Computed values

At the r²SCAN level, ordered W0.5Mo0.5S3 (Amm2, No. 38) shows a V/N of 31.5 Å3/atom.
According to PBEsol, KBe2BO3F2 (R32, No. 155) (-0.8% uniaxial deformation along [11-20]) has a unit cell dimension c of 18.87 angstrom, a density of 2.402 g/cc, a mean nearest-neighbour distance of 1.596 angstrom, a shortest B nearest-neighbour distance of 1.372 angstrom, a distance from B to its farthest first-shell neighbor of 1.373 angstrom and an average lateral strain of 0.297 %. In the lab, unstrained KBe2BO3F2 (R32) shows a = 4.427, c = 18.744 Å (diffraction) and a density of 2.4 g/cm³ (single crystal).
According to revPBE, In2Ga3P4As (Imm2, No. 44) (-0.8% equibiaxial strain in (010)) has an electron effective mass of 0.07 m0.
At the r2SCAN+rVV10 level, Co2PtAl4 (Cm) shows an electronic density of states near the Fermi level (within about 0.2 eV) of 0.299 states/eV per atom, a spin polarization ratio near the Fermi energy of -20.78 % and a largest on-site spin moment of 1.108 μ_B.
At the MS2 level, bismuth antimonide (P63/mmc, No. 194) shows a calculated bandgap of 0.00 eV.
According to PBEsol, VZrTiN3 (P3m1) has an electronic density of states near the Fermi level (within about 0.2 eV) of 0.495 states/eV per atom.
According to r²SCAN, Fe2PtPd (Cmmm, No. 65) (P = 8 GPa) has a net spin moment of 1.71 Bohr magnetons per atom.
At the PBEsol level, zinc monoxide (F-43m, No. 216) (+1.5% equibiaxial strain in (111)) shows a lowest optical phonon frequency at Γ (imaginary shown as negative) of 370.0 1/cm.
According to PBEsol, InSc2AlS6 (R3, No. 146) has a V/N of 20.0 Å3/atom.
According to HSE06, Li2GeMoS6 (R-3, No. 148) has a calculated bandgap of 0.00 eV.
According to PBE, TiMo2N3 (P-3m1, No. 164) has an electronic density of states near the Fermi level (within about 0.4 eV) of 0.401 states/eV per atom.
At the PBEsol level, MAX-phase Hf2AlC shows a lowest optical phonon frequency at Γ (imaginary shown as negative) of 52.77 1/cm.
According to PET-OMat-S (machine-learned potential), ordered ZnS0.6Te0.4 (C2, No. 5) (under uniaxial strain of +3% in the [010] direction, other dimensions fixed) has an energy relative to the unstrained structure of 5.065 meV/atom and an axial stress under uniaxial loading (tensile positive) of 2.260 GPa.
According to PBEsol, Fe2Pt2PdNi (Cm) (+1.2% uniaxial strain along [100]) has an electronic density of states near the Fermi level (within about 0.2 eV) of 0.884 states/eV per atom, a spin polarization ratio near the Fermi energy of -49.61 % and a largest on-site spin moment of 2.956 μ_B.
At the BKS (force field) level, SiO2 (I41/amd) shows an E − E(Fddd) of -118.8 meV/atom.
According to LDA, Ag6Cu6Sn3Sb (Pmm2) (-1.5% biaxial strain in the (001) plane) (remark: doubtful) has an electronic density of states near the Fermi level (within about 0.4 eV) of 0.257 states/eV per atom.
At the HSEsol level, ordered AlAs0.75Sb0.25 (R3m, No. 160) shows a calculated minimum vertical band gap of 1.497 eV.
According to PBEsol, bcc elemental sodium has a bulk modulus K of 8 GPa. Measurements on it find a bulk modulus of 6.6 GPa (isothermal).
According to SevenNet-0 (machine-learned potential), Rb2PbO3 (Cmcm) (+1.6% uniaxial strain along [100], other dimensions held) has an energy relative to the unstrained structure of 1.052 meV/atom and an axial stress under uniaxial loading (tensile positive) of 0.931 GPa.
At the SCAN level, HfW2N3 (P-3m1, No. 164) (P = 16 GPa) shows an electronic density of states near the Fermi level (within about 0.2 eV) of 0.370 states/eV per atom.
At the r2SCAN+D3(BJ)-ATM level, SrCaTi2O6 (I-42m, No. 121) (remark: without LO-TO splitting) shows a highest-frequency Γ mode without LO–TO splitting of 838 1/cm.
At the PBE level, Fe2Pt3Co3 (Cmmm, No. 65) (P = 20 GPa) shows an electronic density of states near the Fermi level (within about 0.2 eV) of 0.767 states/eV per atom, a spin polarization ratio near the Fermi energy of -31.62 % and a largest on-site spin moment of 2.765 μ_B.
According to PET-OMat-S (machine-learned potential), CaNi2GaSi (I4mm) has a lowest optical phonon frequency at Γ (imaginary shown as negative) of 108.0 1/cm.
At the PBEsol level, Sc6InN7 (R-3m, No. 166) (-2% equibiaxial strain in (0001)) shows a lattice parameter a of 3.124 angstrom, a unit cell dimension c of 54.88 angstrom, a density of 5.182 g/cc, a mean nearest-neighbour distance of 2.220 angstrom, a shortest In nearest-neighbour distance of 2.278 angstrom and a distance from In to its farthest first-shell neighbor of 2.278 angstrom.